* La₅OSi₃ in P6₃/mcm, sulfur substituting for oxygen, 1 out of 4: HSE energy of substitution 1.49 eV
* Pb₃Se₂SnTe₂ in Cm, (010) surface plane, slab thickness = 4.4 Å: HSE calculated E_g^dir 1.803 eV
* CrFrSe₂ in R3m, (11-20) surface plane, slab thickness = 3.9 Å: r²SCAN calculated bandgap 0.00 eV
* Bi₃Ir₄SbSe₄ in R3: r²SCAN reciprocal of the direction-averaged inverse hole effective mass 0.368 m₀, optical transition energy (median) 3.033 eV, formation energy referenced to the P213 phases of IrBiSe and IrSbSe 3.955 meV atom⁻¹
* AgCl₃Na₂ in I4/mmm: GGA-PBEsol V/N 21.1 Å³ per atom
* Mo₃RbSe₃ in P6₃/m, (0001) surface plane, slab thickness = 11.2 Å: r²SCAN average nearest-neighbor distance 2.714 Å, geometric slab thickness excluding atomic radii 9.088 Å, shortest interatomic contact 2.461 Å
* YScC3N6 in Cm: GLLB-SC (remark: doubtful) reciprocal of the direction-averaged inverse hole effective mass 1.914 m₀
* CoSiZr in P4/nmm, (100) surface plane, slab thickness = 9.3 Å: r²SCAN density of electronic states g(E) within roughly 0.2 eV on either side of the Fermi level 0.667 states/eV per atom
* Se₃Te₅W₄ in P3m1, arsenic substituting for tellurium (site 3 of 5), 1 out of 15: rVV10 (remark: doubtful) net spin magnetisation per cell 0.263 μB, maximum local spin moment 0.051 μB
* CaGa₂Sr in Amm2, (010) surface plane, slab thickness = 8.2 Å: vdW-DF3-opt1 WF 2.94 eV
* AgCuS₂SeSn in P2₁: LDA (remark: doubtful: it includes the strain energy of another functional's geometry) formation energy referenced to the Cmc21 phases of Ag₂SnS₂Se and Cu₂SnS₂Se -1.819 meV atom⁻¹
* Ba2ZnAl2 in C2/m, Au substituting for Zn, 1 in 7: GGA-PBEsol density of electronic states g(E) within roughly 0.4 eV on either side of the Fermi level 0.783 states/eV per atom
* In₆Rh₅ in Immm, (001) surface plane, slab thickness = 6.8 Å: GGA-PBEsol E_surf 1.22 J/m2
* La2MnIr3 in R-3m, Pt substituting for Ir, 1 in 12: r²SCAN energy of substitution -0.66 eV
* SeZr₃ in I-4, (100) surface plane, slab thickness = 11.0 Å: LDA WF 3.61 eV
* Al₂O₆W in P-31m, (11-20) surface plane, slab thickness = 7.2 Å: LDA (remark: doubtful: the cell's symmetry or starting geometry may have kept it from a lower structure) E_vac − E_CBM 5.49 eV
* As₄GeSnZn₂ in I-4, (100) surface plane, slab thickness = 11.5 Å: HSE calculated bandgap 0.88 eV
* As₃S₄Sc₈Se in R-3m, iodine substituting for sulfur (site 1 of 2), 1 out of 8: LDA density of electronic states g(E) within roughly 0.4 eV on either side of the Fermi level 0.490 states/eV per atom
* LaAu2Ge2 in I4/mmm, neutral Au vacancy, 25-atom cell, from the pure elements: r2SCAN+SOC (remark: doubtful: it includes the strain energy of another functional's geometry) formation energy E_f 0.49 eV
* Na2HgF4 in C2/m, (001) surface, 10.2 Å film: GGA-PBEsol E_vac − E_CBM 4.04 eV
* CoHfRhSc in F-43m, (110) surface plane, slab thickness = 4.5 Å: GGA-PBEsol WF 3.85 eV
* Ag₅Au₆Sn in C2/m: GGA-PBEsol K_0 138 GPa
* Cu₂Ga₂NiPdZr₂ in P-4m2, zinc substituting for gallium, 1 out of 8: HSE density of electronic states g(E) within roughly 0.4 eV on either side of the Fermi level 0.337 states/eV per atom
* AlSb in F-43m, W substituting for Al, 1 in 27: HSE06+SOC net spin magnetisation per cell 1.053 μB, maximum local spin moment 0.784 μB, largest absolute orbital contribution to an atom's magnetic moment 0.091 μB
* Cu₄Pt₅ in I4/mmm: r2SCAN-L calculated bandgap 0.00 eV
* Al₃Cu₈Ni in C2, gold substituting for copper (site 5 of 5), 1 out of 32: BEEF-vdW density of electronic states g(E) within roughly 0.4 eV on either side of the Fermi level 0.344 states/eV per atom
* beta-GaSe: GGA-PBEsol calculated largest spacing between adjacent energy levels near the Fermi level 0.779 eV, calculated ε(lowest unoccupied) − ε(highest occupied) 0.779 eV; vs experimental value: band gap 2.0 eV
* AgCo₂Ru in P3m1, (11-20) surface plane, slab thickness = 3.9 Å: GGA-PBEsol WF 4.42 eV
* GaPd₂SiSr in P4/nmm: r²SCAN cell length a 4.356 Å, cell length c 10.10 Å
* MoSeTe₃Ti in C2/m, 2D slab, thickness 1 layer: HSE (remark: doubtful: it includes the strain energy of another functional's geometry) enthalpy of formation -0.57 eV per atom
* Hf4RhAu in P4/mmm, neutral Hf vacancy (12-fold site), 24-atom cell: HSE density of electronic states g(E) within roughly 0.4 eV on either side of the Fermi level 0.630 states/eV per atom
* Au₃Rh₂Y₃, (10-10) surface slab, thickness ≈ 12 Å, indices referred to the ordered cell: r²SCAN density of electronic states g(E) within roughly 0.2 eV on either side of the Fermi level 0.420 states/eV per atom